First-principles data

Crystal & Symmetry & System & Method & V/N [Å3/atom] & expt. \\
\hline
monoclinic CuCoHf4 & #12 & +0.75% uniaxial strain along [010] & MACE-MPA-0 (machine-learned potential) & 18.3 & - \\
BaSrTi2O6 & P4/mmm & -0.75% biaxial strain in the (100) plane & PBEsol & 12.1 & - \\
tetragonal LuScO3 & #140 & - & PBE & 13.5 & - \\
gray elemental selenium & - & - & r²SCAN & 29.0 & volume 27.26 Å³/atom (diffraction) \\
hexagonal Ag2Ba2CTe & #187 & - & revPBE+D3(BJ) & 26.8 & - \\
monoclinic TiSiO4 (titanium orthosilicate) & #3 & - & SevenNet-0 (machine-learned potential) & 17.0 & - \\
monoclinic Ag3Na3Li2Se4 & #8 & - & MACE-MPA-0 (machine-learned potential) & 24.2 & - \\
orthorhombic MoNb7N8 & #25 & +2.4% biaxial strain in the (010) plane & r²SCAN & 11.0 & - \\
tetragonal Nb4CN2 & #139 & - & PET-MAD-S 1.6 (machine-learned potential) & 12.3 & - \\
cubic Hf4CN3 & #221 & - & r²SCAN & 11.7 & - \\
marcasite iron ditelluride & - & - & SevenNet-l3i5 (machine-learned potential) & 21.3 & volume 21.44 Å³/atom (diffraction) \\
Si2CGe & R3m & -1.5% uniaxial strain along [0001] & LDA & 14.5 & - \\
rhombohedral Al2BiLaO6 & #155 & - & MACE-MPA-0 (machine-learned potential) & 11.2 & - \\
hexagonal RuNbC & #189 & - & PBE & 11.8 & - \\
RhCo & R-3m & - & PBE & 12.8 & - \\
cubic Pb3La & #221 & - & PBEsol & 29.1 & volume 30.16 Å³/atom (diffraction) \\
tetragonal MnMg6LiO8 & #123 & +1% biaxial strain in the (100) plane & PET-OMat-S (machine-learned potential) & 9.7 & - \\
WMoO4 & I-4m2 & at 5 GPa & PBEsol & 10.4 & - \\
cubic PbTiO3 & Pm-3m & - & r²SCAN & 12.2 & PbTiO3 (P4mm): volume 12.67 Å³/atom (158 K, diffraction) \\
Fe2PtNi & Pmmm & +1.2% uniaxial strain along [010] & PBEsol & 12.2 & - \\
tetragonal TlAuTe2 & #119 & -1.5% biaxial strain in the (001) plane & MACE-MPA-0 (machine-learned potential) & 30.4 & - \\
monoclinic TiTaV2C4 & #12 & - & PBEsol & 9.6 & - \\
monoclinic In3TeSeS & #8 & - & SevenNet-0+D3(BJ) (machine-learned potential) & 30.3 & - \\
triclinic Al2In4B2Sb3As5 & #1 & - & PBEsol & 25.5 & - \\